DFT results

cubic Nb-Re-Au compound Nb6ReAu(100) [Pm-3, cubic] by r2SCAN -> E_surf 2.57 J/m2
BaCa2V2O8 [P-3] by r2SCAN+U -> volume per atom 19.2 Å³/atom
hexagonal As1 Ba3 P2 [P-62m, hexagonal] by r2SCAN+rVV10 (remark: without LO-TO splitting) -> maximum zone-center phonon frequency (no LO-TO splitting) 362 cm⁻¹
orthorhombic O4 Sb4 Se3 [Amm2, orthorhombic] by HSE06 -> computed E_gap 0.78 eV
orthorhombic Er-Tl-In compound Er2Tl3In3 [Pmmm, orthorhombic] by r2SCAN+rVV10 -> bulk elastic modulus 63 GPa
tetragonal bismuth zinc oxide Bi2ZnO4 [P4/ncc, tetragonal] by r2SCAN -> bulk elastic modulus 52 GPa
monoclinic Bi1 Cl1 Hg1 O2 [P21/m, monoclinic] by HSE06 -> computed E_gap 3.13 eV
orthorhombic palladium antimonide Pd2Sb(131) [Cmc21, orthorhombic] by RPBE -> hydrogen adsorption energy calculated with the RPBE functional -0.31 eV, oxygen adsorption energy calculated with the RPBE functional 1.64 eV, ΔE_H* − ΔE_O* (RPBE) -1.95 eV
monoclinic Mg1 O4 Te1 [P2/c, monoclinic] by r2SCAN -> volume per atom 11.0 Å³/atom
2H-AgGaO2 [P63/mmc] by r2SCAN+U+rVV10 -> volume per atom 11.8 Å³/atom [experiment: AgGaO2 (Pna21): volume 13.59 Å³/atom (293 K, diffraction)]
tetragonal holmium manganese oxide HoMnO4 [I41/amd, tetragonal] by r2SCAN+rVV10 -> conduction-band density of states effective mass 4.15 m_0, valence-band DOS effective mass 3.96 m_0, minimum energy separation to the next conduction band for states near the CBM 0.53 eV, effective electron mass mn* in the direction of lowest mass 1.87 m_0, effective electron mass mn* in the direction of largest mass 6.13 m_0, magnitude of the exchange splitting of the conduction band edge 0.00 eV
rhombohedral B1 Rb1 S2 [R-3c, rhombohedral] by r2SCAN+rVV10 -> volume per atom 26.5 Å³/atom [experiment: volume 26.48 Å³/atom (diffraction)]
Y2Ni2In [Cmmm] by r2SCAN+rVV10 -> volume per atom 20.1 Å³/atom
hexagonal Ba4 H6 O1 [P63mc, hexagonal] by r2SCAN+U ΔSCF, scaled to measurement -> estimated position of the lowest-energy 4f–5d absorption of trivalent cerium 2.44 eV
orthorhombic cerium zirconium oxide Ce3Zr5O16 [C222, orthorhombic] by r2SCAN -> calculated density 6.43 g/cc, energy relative to competing phases 46 meV atom⁻¹, E_coh per atom 7.26 eV per atom
orthorhombic As1 Ga1 O4 [C2221, orthorhombic] by HSE06 -> volume per atom 15.8 Å³/atom [experiment: As1 Ga1 O4 (P3121): volume 13.63 Å³/atom (293 K, diffraction)]
tetragonal Hf-Ga compound Hf2Ga [I4/mcm, tetragonal] by r2SCAN -> E_form -0.47 eV per atom
hexagonal Zr-Pt-Al compound Zr2PtAl3 [P63/mmc, hexagonal] by r2SCAN -> modulus of elasticity in shear 93 GPa, Young's modulus E 230 GPa
monoclinic Dy3 N1 Te3 [P21/c, monoclinic] by r2SCAN+rVV10 -> energy of the next band above the CBM at the same k-point, relative to the CBM 0.31 eV, closest approach in energy of the top valence band to the next lower band around the VBM 0.21 eV, smallest principal effective mass of holes 0.23 m_0, highest hole effective mass in any crystal direction 1.07 m_0, energy separation between the VBM and the opposite-spin valence band edge 0.00 eV, splitting between the top two valence bands at the VBM 0.27 eV
Zn8Se7S [F-43m] by r2SCAN -> magnetic moment per atom 0.00 Bohr magnetons per atom
rhombohedral cesium neodymium telluride CsNdTe2 [R-3m, rhombohedral] by r2SCAN+rVV10 (remark: 4f levels left out) -> computed min. direct gap 2.18 eV
orthorhombic Zr-V-Mo compound ZrVMo(031) [Imma, orthorhombic] by r2SCAN -> work function 3.59 eV
CaV3O6 [Immm] by r2SCAN -> magnetic moment per atom 0.20 Bohr magnetons per atom
cubic Nb-Zn compound NbZn [Fd-3m, cubic] by r2SCAN -> magnetic moment per atom 0.00 Bohr magnetons per atom